Computed values

| compound | symmetry | theory | result | experimental value |
|---|---|---|---|---|
| Cr2Fe | P-1, triclinic | r2SCAN | cell volume per atom 12.9 Å³/atom | - |
| Nb2RuV | P4/mmm, tetragonal | r2SCAN | mean Nb Bader volume 15.2 Å^3; mean V Bader volume 12.4 Å^3; mean Ru Bader volume 19.6 Å^3 | - |
| copper(II) phosphate | P2_1/c, monoclinic | HSE06 | max abs(m) in Cu atomic spheres 0.79 μB | Cu3(PO4)2 (P-1): ordered moment = 0.68 μB (for Cu) |
| C12H8CdN2O4S | P-42_1m, tetragonal | r2SCAN+rVV10 | theoretical band gap 2.13 eV | - |
| Ac3Cr2LiO9 | C2, monoclinic | r2SCAN+U | net magnetic moment μ 0.00 μ_B/atom | - |
| AgAlAu14 | P4/mmm, tetragonal | r2SCAN | interband part of Im ε(ω) at a photon energy of 0.5 eV 87; interband part of Im ε(ω) at a photon energy of 0.75 eV 33; interband part of Im ε(ω) at a photon energy of 1 eV 14; interband part of Im ε(ω) at a photon energy of 1.25 eV 8.8; interband part of Im ε(ω) at a photon energy of 1.5 eV 5.7; interband part of Im ε(ω) at a photon energy of 2 eV 2.9 | - |
| Se3SnSr2 | Immm, orthorhombic | r2SCAN+rVV10 | elastic stiffness constant C11 84.6 GPa; elastic stiffness constant C12 14.6 GPa; elastic stiffness constant C13 46.2 GPa; elastic stiffness constant C22 121 GPa; elastic stiffness constant C23 15.0 GPa; elastic stiffness constant C33 86.6 GPa | - |
| C12H18MoS6 | P-1 | r2SCAN+rVV10 | ΔH_f -0.12 eV per atom | - |
| Hf2TaGe6 | C222 | r2SCAN | theoretical E_g^SOC 0.00 eV | - |
| Sr6P3S | P21/c | r2SCAN+rVV10 | P 3p orbital occupancy per atom 4.9; centroid of the occupied P 3p PDOS (E_F = 0) -2.25 eV; S 3p orbital occupancy per atom 5.4; centroid of the occupied S 3p PDOS (E_F = 0) -4.31 eV | - |
| Ga2In3Mg8 | Cmmm, orthorhombic | r2SCAN | first-neighbor distance r(Mg–Ga) 2.72 Å; first-neighbor distance r(Mg–In) 2.99 Å | - |
| BiSb5 | Cc, monoclinic | r2SCAN+rVV10 | Bi 6s projected DOS at the Fermi level (states/eV per Bi atom) 0.005; Bi 6p projected DOS at the Fermi level (states/eV per Bi atom) 0.027; Sb 5s projected DOS at the Fermi level (states/eV per Sb atom) 0.005; Sb 5p projected DOS at the Fermi level (states/eV per Sb atom) 0.022 | - |